First-principles data

TiNb3Co7Cu (R3m), -3% uniaxial strain along [11-20] by PBEsol -> density of states within about 0.4 eV of the Fermi energy 1.423 states/eV per atom, E_strain 12.64 meV/atom, applied uniaxial stress (σ > 0 for tension) -10.74 GPa
SnSiGe2 (Pmc21) by PBEsol -> heat of formation 0.06 eV atom⁻¹
La2NiCu (P21/m) by PBEsol -> heat of formation -0.21 eV atom⁻¹
trigonal YTiTaO₆ (P3̄1c) by rSCAN -> atomic volume 12.4 A^3/atom
Gd3O2F4 (I4/mmm) by r2SCAN -> C13 102.3 GPa, C33 295.7 GPa, C44 79.04 GPa, largest on-site spin moment 7.133 μB, Poisson's ratio (Voigt–Reuss–Hill average) 0.280, longitudinal sound speed in the polycrystalline material 5.281 km/s
tetragonal CuScTe₂ (P4̄m2) by LDA (remark: doubtful: it includes the strain energy of another functional's geometry) -> heat of formation -0.65 eV atom⁻¹
Ba4ZrTaRu2O12 (R-3m) by PBEsol -> atomic volume 14.0 A^3/atom
monoclinic Ag₂CuIn₄ (C2/m), at 3 GPa by PBEsol -> computed band gap 0.00 eV
trigonal Zr₂TiSe₃Te₃ (P3m1) by rev-vdW-DF2 -> density of states within about 0.2 eV of the Fermi energy 0.327 states/eV per atom
cubic CsBaP (F4̄3m) by HSE06+BSE -> median photon energy of the optical transitions 3.538 eV
orthorhombic ordered InP₀.₆Sb₀.₄ (Imm2) by GAM -> atomic volume 30.7 A^3/atom
γ-Li₃PO₄, ε_biax = +1% in the (010) plane by r2SCAN -> lowest zone-center optical phonon frequency (negative if imaginary) 91.71 cm⁻¹
monoclinic TiAl₅TaCr₂ (Cm) by PET-OMat-S (machine-learned potential) -> lowest zone-center optical phonon frequency (negative if imaginary) 116.5 cm⁻¹
orthorhombic Nb₃HfO₈ (Pmmm) by r2SCAN -> theoretical density 6.752 g/cm³, mean distance to the closest neighbouring atom 2.031 Å, lattice constant a 3.020 Å, lattice parameter b 6.865 Å, lattice parameter c 6.941 Å, average distance from the Hf site to its 6 nearest neighbors 2.058 Å
monoclinic C₆H₁₅N₃O₇ (P2₁), at 2 GPa by r2SCAN+D3(BJ) -> atomic volume 7.6 A^3/atom; vs measured: C6H15N3O7 (P21) at ambient pressure: volume = 8.63 Å³/atom (98 K, diffraction)
La4Ni3PdO10 (P-1) by r2SCAN -> heat of formation -2.48 eV atom⁻¹
trigonal HgCdSeTe (P3m1) by r2SCAN -> lattice constant a 4.504 Å, lattice parameter c 14.74 Å, theoretical density 6.663 g/cm³, mean distance to the closest neighbouring atom 2.736 Å, shortest Cd–X distance (X in the first shell) 2.709 Å, longest Cd–neighbour distance in the first coordination sphere 2.857 Å
stannite Cu₂CdGeTe₄, +1.5% shear deformation between [110] and [001] by PBEsol -> computed band gap 0.00 eV
CaSnC2O6 (R-3) by MACE-MPA-0 (machine-learned potential) -> heat of formation -1.94 eV atom⁻¹
tetragonal BaPbCu₂Se₂F₂ (P4mm) by r2SCAN (remark: doubtful: it includes the strain energy of another functional's geometry) -> heat of formation -1.71 eV atom⁻¹
trigonal Cs₆OSe₂ (P3̄m1) by HSE06 -> computed min. direct gap 2.846 eV, directionally averaged hole effective mass (harmonic mean) 1.213 mₑ
tetragonal SrCd₂InGe (I4mm) by PBEsol -> heat of formation -0.35 eV atom⁻¹
trigonal PbMn₂F₆ (P3̄1m), FM state by r2SCAN -> atomic volume 15.4 A^3/atom
tetragonal AgPbOBr (P4/nmm), at 1 GPa by r2SCAN+rVV10 -> lattice constant a 3.902 Å, lattice parameter c 13.23 Å, theoretical density 6.773 g/cm³, mean distance to the closest neighbouring atom 2.551 Å, shortest O–X distance (X in the first shell) 2.299 Å, longest O–neighbour distance in the first coordination sphere 2.299 Å